## Zr2CdAl (P4/mmm), (111) surface plane
r²SCAN results
vacuum work function: 4.18 eV

## ZnGaON (Pmc21)
r²SCAN results
K0: 168 GPa

## MgZn3O4 (I-42m)
r2SCAN+rVV10 results
theoretical band gap: 1.80 eV
experiment: MgZn3O4 (alloy, P63mc): band gap = 3.83 eV (film, optical absorption)

## V5Ga2C3 (R-3m), (01-12) surface plane
RPBE results
remark: on (01−12), next to V
RPBE activation energy for NH3 dissociation from the gas phase: 0.54 eV
dissociation barrier of adsorbed NH3 (RPBE): 1.20 eV
NH3 dissociation TS energy (RPBE): 0.538 eV

## Cu3ScO6 (P-3m1)
r²SCAN results
magnetization M: 0.00 μB per atom

## silicon monoselenide (C2/m)
r2SCAN+rVV10 results
ρ: 3.39 g/cm³
energy above the convex hull of competing phases: 99 meV/atom
cohesive energy: 4.04 eV per atom

## CsYHgSe3 (Cmcm), (110) surface plane
r2SCAN+rVV10 results
surface energy: 0.47 J m-2

## Ba2Y2O5 (C2/m), neutral missing O atom (VO), O-rich growth conditions
r²SCAN results
E_form: 6.47 eV

## tristrontium aluminate (R-3)
HSE06 results
theoretical minimum direct band gap: 4.97 eV
bandgap calculated with spin–orbit coupling (SOC): 4.94 eV
experiment: Sr3Al2O6 (Pa-3): band gap = 6.3 eV

## LaCuW2O8 (P-1)
HSE06 results
theoretical band gap: 2.93 eV

## TaMo (Cmmm)
r²SCAN results
mean atomic volume: 16.7 Å3/atom

## Cu4CdGe2S7 (Cc)
HSE06 results
theoretical band gap: 1.56 eV

## Sc4SeS3 (Cmmm), interstitial H
r²SCAN results
interstitial hydrogen binding energy: -0.59 eV
relaxation volume of one H interstitial: 4.8 Å^3
change in total magnetic moment of the cell on adding one H atom: 0.00 Bohr magnetons

## Ca2MgBi2 (Cmc21)
HSEsol results
theoretical minimum direct band gap: 1.02 eV
ρ: 5.67 g/cm³
energy above the convex hull of competing phases: -23 meV/atom

## Fe4Pd (Fmmm), (001) surface plane
r²SCAN results
surface energy: 1.81 J m-2

## calcium boride (Pm-3m)
r²SCAN results
surface energy γ of the lowest-energy face in its most stable termination at the boron-rich limit: 2.09 J m-2
WF of the most easily formed facet in its most stable termination at the boron-rich chemical potential limit: 4.65 eV

## cubic Laves phase ZrNi2
r²SCAN results
magnetization M: 0.00 μB per atom

## Zn2ScSbO6 (R3)
r2SCAN+U, scaled to measurement results
Mn²⁺ emission energy (r2SCAN+U): 1.78 eV

## D023 ZrAl3 (I4/mmm), (112) surface
r²SCAN results
vacuum work function: 4.09 eV
experiment: ZrAl3 (phase not stated): work function = 3.31 eV (1400 K, approximate)

## HgBeSe2 (Pna21)
HSE06 results
theoretical minimum direct band gap: 1.96 eV

## 2H delafossite silver aluminium oxide
r2SCANh results
theoretical minimum direct band gap: 3.92 eV
ρ: 6.33 g/cm³
energy above the convex hull of competing phases: -52 meV/atom

## Ga-jadeite (NaGaSi2O6)
G0W0 from r2SCAN results
theoretical Eg (G0W0): 7.99 eV

## Ga7BN8 (Cm), Pd at the Ga position (PdGa)
r2SCAN, against HSE06's band edges results
donor ionization energy: 2.51 eV
acceptor ionization energy: 1.92 eV
ionization energy of the deepest defect level, measured from the nearer band edge: 1.48 eV

## HfAl4C4 (P-3m1), dilute Br impurity
r²SCAN results
enthalpy of solution of Br substituting for C: 0.88 eV
C-site substitutional solution enthalpy of Br at solute saturation: 2.42 eV
volume change per Br atom substituting for C: 13.9 Å^3

## Mg2NbN3 (Cc), (010) surface
r²SCAN results
surface energy: 2.50 J m-2

## NiPdSi2 (P21/m)
r²SCAN results
r2SCAN electron-phonon resistivity at 300 K in the lowest-resistivity direction: 14.83 μΩ cm
ρ_max/ρ_min over crystal directions in r2SCAN: 1.14
electrical resistivity due to phonon scattering at 77 K, calculated with Ziman's formula and the r2SCAN functional: 2.16 μΩ cm
phonon-limited temperature coefficient of resistivity α (r2SCAN, 300 K): 0.377 % per K
Drude relaxation time at 300 K (r2SCAN): 11.6 fs
r2SCAN plasma frequency: 5.19 eV

## HgCdTeSe (I212121), (001) surface
r2SCAN+rVV10 results
surface energy: 0.23 J m-2

## CrHf4N5 (R-3m)
r²SCAN results
magnetization M: 0.24 μB per atom

## Pb4TiO10 (P-1)
HSE06 results
theoretical band gap: 1.46 eV

## MgC (Fm-3m)
r²SCAN results
maximum local magnetic moment: 1.13 Bohr magnetons
μ_0M_s: 0.00 T
unsigned degree of spin polarisation at EF: 0.00 %
energetic preference for ferromagnetism over the lowest-lying alternative ordering: -21.6 meV per magnetic atom

## Cs5AsS4Cl2 (Amm2)
HSEsol results
mean atomic volume: 38.7 Å3/atom

## Li5NbO5 (C2/c)
r²SCAN results
E_form: -2.44 eV per atom